First-principles data

B$_3$PAsSb [P3m1, no. 156] was studied in PET-OMAD-S (machine-learned potential), where its G$_{VRH}$ equals 93.97 GPa, its VRH-averaged elastic modulus E equals 227.4 GPa, its C$_{11}$ equals 263.5 GPa, its C$_{12}$ equals 66.94 GPa, its C$_{13}$ equals 55.58 GPa and its C$_{33}$ equals 292.2 GPa. BaSrMo2O6 [P4/mmm] (-3.6% biaxial strain in the (001) plane) was studied in PBEsol, where its unit-cell parameter a equals 3.845 Å, its cell length c equals 8.137 Å, its density equals 7.080 g/cm^3, its ⟨d$_{NN}$⟩ equals 2.104 Å, its d$_{min}$(Mo–first shell) equals 1.923 Å and its longest Mo bond length in the first coordination shell equals 2.068 Å. Within PBE, BaCdF$_4$ [R$\bar{3}$m, no. 166] is found to have a heat of formation of -2.96 eV atom⁻¹. LiMg$_2$ [P6$_3$/mmc, no. 194] (ε_[0001] = +1%, uniaxial) was studied in r2SCAN, where its calculated energy gap equals 0.00 eV. Within HSE06, Pb$_2$TiFeO$_6$ [P4/mmm, no. 123] is found to have a magnetic moment of 0.40 μB per atom. Within PET-OMAD-S (machine-learned potential), ordered GaP$_{0.25}$As$_{0.25}$Sb$_{0.5}$ [R3m, no. 160] is found to have a heat of formation of -0.19 eV atom⁻¹. bixbyite In2O3 [Ia-3] (-3% biaxial strain in the (001) plane) was studied in LDA, where its calculated energy gap equals 1.00 eV. As measured, unstrained In2O3 (bixbyite, Ia-3) has an optical gap of 3.71 eV. Within PBEsol, orthorhombic lithium copper vanadate ((010) plane strained biaxially by -1.5%) is found to have a volume of 9.9 Å³/atom. As measured, unstrained LiCuVO4 (Imma) has a volume of 10.26 Å³/atom (diffraction).